DFT results

Hg₄Mg₂SeTe₅ (space group No. 8)
functional: HSE06
CBM effective mass: 0.06 m₀

Al₈PAs₅Sb₂ (space group No. 160)
functional: r2SCAN
theoretical minimum direct band gap: 1.163 eV

IrAuCu₂ intermetallic (space group No. 160)
functional: PBEsol
bulk elastic modulus: 215 GPa

Ta₃NbRh₄In₂ intermetallic (space group No. 38), biaxially strained by +1.6% in the (010) plane, cell otherwise fixed
functional: WC
theoretical E_gap: 0.00 eV

TiAgZnGa (space group Pmmm)
functional: PBEsol
bulk elastic modulus: 119 GPa

orthorhombic Cu₂GeSe₃ (space group No. 44), (010)-plane biaxial strain: -1%
functional: HSE06
atomic volume: 21.6 Å3/atom
expt.: unstrained Cu2GeSe3 (Cc): volume 21.48 Å³/atom (293 K, diffraction)

Sr₂SiGeO₆ (space group No. 225)
functional: HSE06
theoretical minimum direct band gap: 3.141 eV

FeGa intermetallic (space group No. 221), constrained to the FeAl lattice
functional: PBEsol+DMFT
largest persistent d-electron local moment in the paramagnet: 0.678 μ_B
largest instantaneous d-shell magnetic moment: 1.808 μ_B
quasi-particle mass in units of the bare band mass: 1.821

Al₄TeSeS₂Br₄ (space group No. 1)
functional: SCAN+rVV10
E_f: -1.21 eV atom⁻¹

Ru₃Zn₂Si (ruthenium zinc silicide) (space group No. 65)
functional: MS0
theoretical E_gap: 0.00 eV

SrPbV₂O₈ (strontium lead vanadium oxide) (space group No. 147)
functional: PBEsol
atomic volume: 16.0 Å3/atom

Mg₂In₃GaO₈ (magnesium indium gallium oxide) (space group No. 166)
functional: r²SCAN+D4
theoretical E_gap: 2.73 eV

MgLuY (space group I4mm)
functional: PBEsol
atomic volume: 27.0 Å3/atom

Rb₄AuICl₂ (space group No. 10)
functional: MACE-MPA-0 (machine-learned potential)
GH: 5.93 GPa
aggregate Young's modulus Y (VRH): 15.37 GPa
Poisson's ratio (Voigt–Reuss–Hill average): 0.295
vL (polycrystal): 2.362 km s⁻¹
vt (polycrystal): 1.273 km s⁻¹
elastic-constant Debye temperature TD: 122.0 K

Mg₆SSe₅ (space group No. 12)
functional: PET-OMAD-S (machine-learned potential)
bulk elastic modulus: 65 GPa

VPtO4 (space group I41md)
functional: TASK
remark: not the ground state
max. atomic spin moment ms: 1.118 μ_B

BeZn2CdTe4 (space group P-42m)
functional: MACE-MPA-0 (machine-learned potential)
E_f: -0.43 eV atom⁻¹

famatinite InGa₃As₄
functional: HSE06
theoretical minimum direct band gap: 0.943 eV
expt.: In0.25Ga0.75As (alloy, F-43m): band gap 1.18 eV (film, strained on GaAs, optical measurement)

YAlN₂ (yttrium aluminum nitride) (space group No. 156), -1.5% [11̄00] uniaxial strain
functional: GW (G₀W₀@r²SCAN)
theoretical E_gap: 2.74 eV

Ca2Au2AsBi (space group P3m1)
functional: PBEsol+D3
near-Fermi-level density of states (DOS, window half-width ≈ 0.2 eV): 0.097 states/eV per atom

Cd₃In intermetallic (space group No. 221)
functional: HSEsol
min. optical phonon freq. at Γ (imag. as negative): 64.73 cm^-1

CrAuTe4 (space group P2/m)
functional: optPBE-vdW
remark: not the ground state
magnetic moment: 0.48 μB/atom

Mg₆TiO₈ (magnesium titanium oxide) (space group No. 225), -0.75% [001] uniaxial strain
functional: SevenNet-0 (machine-learned potential)
atomic volume: 10.3 Å3/atom

Mg4SbAs7 (space group P1)
functional: WC
theoretical E_gap: 0.98 eV